{"formula": "SnMgO2", "sg": "P-4m2", "xc": "SCAN", "remark": "doubtful: it includes the strain energy of another functional's geometry", "enthalpy of formation [eV atom⁻¹]": -1.76}
{"formula": "chalcopyrite Al0.5Ga0.5N", "xc": "DFT (LDA)", "enthalpy of formation [eV atom⁻¹]": -1.19}
{"formula": "TaNbC2", "sg": "P-6m2", "xc": "r2SCAN+SOC", "enthalpy of formation [eV atom⁻¹]": -0.58}
{"formula": "ordered Mo0.5W0.5N", "sg": "P-6m2", "xc": "PET-OMat-S (machine-learned potential)", "enthalpy of formation [eV atom⁻¹]": -0.31}
{"formula": "TaTiC2", "sg": "P4/mmm", "xc": "DFT-PBEsol", "enthalpy of formation [eV atom⁻¹]": -0.87}
{"formula": "TiNbMoRu", "sg": "F-43m", "xc": "DFT-PBEsol", "enthalpy of formation [eV atom⁻¹]": -0.35}
{"formula": "Sr2NBr", "sg": "R-3m", "xc": "PET-MAD-S 1.6 (machine-learned potential)", "enthalpy of formation [eV atom⁻¹]": -1.59}
{"formula": "ZrC2", "sg": "P6/mmm", "xc": "DFT-PBE", "enthalpy of formation [eV atom⁻¹]": 0.71}
{"formula": "ZnBa2N2", "sg": "I4/mmm", "xc": "TPSS", "enthalpy of formation [eV atom⁻¹]": -0.48}
{"formula": "BiH3", "sg": "Pm-3m", "xc": "PET-OMat-S (machine-learned potential)", "enthalpy of formation [eV atom⁻¹]": 0.48}
{"formula": "SnAuLi", "sg": "P6_3/mmc", "xc": "MACE-MPA-0 (machine-learned potential)", "enthalpy of formation [eV atom⁻¹]": -0.44}
{"formula": "Ga3RhLa", "sg": "I4mm", "xc": "DFT-r2SCAN", "enthalpy of formation [eV atom⁻¹]": -0.77}
{"formula": "Al4CuRu", "sg": "I422", "xc": "SevenNet-l3i5 (machine-learned potential)", "enthalpy of formation [eV atom⁻¹]": -0.41}
{"formula": "Ni2Ga3", "sg": "P-3m1", "xc": "DFT (LDA)", "remark": "doubtful: it includes the strain energy of another functional's geometry", "enthalpy of formation [eV atom⁻¹]": -0.48}
{"formula": "TaTiC", "sg": "P3m1", "xc": "DFT-PBEsol", "enthalpy of formation [eV atom⁻¹]": -0.65}
{"formula": "CsO3Cl", "sg": "R3m", "xc": "DFT-PBEsol", "enthalpy of formation [eV atom⁻¹]": -0.87, "experimental value": "formation enthalpy -94.6 kcal/mol (298 K)"}
{"formula": "LaMgBN", "sg": "P4/nmm", "xc": "DFT-PBEsol", "enthalpy of formation [eV atom⁻¹]": -0.71}
{"formula": "In3PSb2", "sg": "Imm2", "xc": "PET-OMAD-S (machine-learned potential)", "enthalpy of formation [eV atom⁻¹]": -0.10}
{"formula": "Cu2AgNi", "sg": "P4/mmm", "xc": "DFT-PBE", "remark": "doubtful: it includes the strain energy of another functional's geometry", "enthalpy of formation [eV atom⁻¹]": 0.16}
{"formula": "Au3CsS2", "sg": "P-3m1", "xc": "DFT-PBEsol", "enthalpy of formation [eV atom⁻¹]": -0.46}
{"formula": "MoSrS4", "sg": "I4_1/a", "xc": "DFT-r2SCAN", "enthalpy of formation [eV atom⁻¹]": -1.13}
{"formula": "WZrC", "sg": "P3m1", "xc": "PET-OMat-S (machine-learned potential)", "enthalpy of formation [eV atom⁻¹]": -0.39}
{"formula": "TaWMoC2", "sg": "R3m", "xc": "DFT (LDA)", "remark": "doubtful: it includes the strain energy of another functional's geometry", "enthalpy of formation [eV atom⁻¹]": -0.18}
{"formula": "Pd2SrP2", "sg": "I4/mmm", "xc": "MS2", "remark": "doubtful: it includes the strain energy of another functional's geometry", "enthalpy of formation [eV atom⁻¹]": -0.75}
{"formula": "Cu3Pt", "sg": "Pmmm", "xc": "PET-MAD-S 1.6 (machine-learned potential)", "enthalpy of formation [eV atom⁻¹]": -0.10, "experimental value": "Cu3Pt (Pm-3m): formation enthalpy -43.19 kJ/mol (powder, direct synthesis calorimetry)"}
{"formula": "defect chalcopyrite CdIn2Te4", "sg": "I-4", "xc": "DFT-PBEsol", "enthalpy of formation [eV atom⁻¹]": -0.32}
{"formula": "ordered MoGe0.5Si0.5", "sg": "Fm-3m", "xc": "SevenNet-0 (machine-learned potential)", "enthalpy of formation [eV atom⁻¹]": -0.38}
{"formula": "AgTlY2", "sg": "Fm-3m", "xc": "DFT (LDA)", "enthalpy of formation [eV atom⁻¹]": -0.46}
{"formula": "TiAlN", "sg": "I-4m2", "xc": "PET-OMAD-S (machine-learned potential)", "enthalpy of formation [eV atom⁻¹]": -0.93}
{"formula": "Zr2HfCN2", "sg": "P-3m1", "xc": "DFT-PBEsol", "enthalpy of formation [eV atom⁻¹]": -1.62}
{"formula": "W2TaTi", "sg": "P4mm", "xc": "PET-OMat-S (machine-learned potential)", "enthalpy of formation [eV atom⁻¹]": -0.02}
{"formula": "LaScInN3", "sg": "I4mm", "xc": "optB88-vdW", "remark": "doubtful: it includes the strain energy of another functional's geometry", "enthalpy of formation [eV atom⁻¹]": -1.08}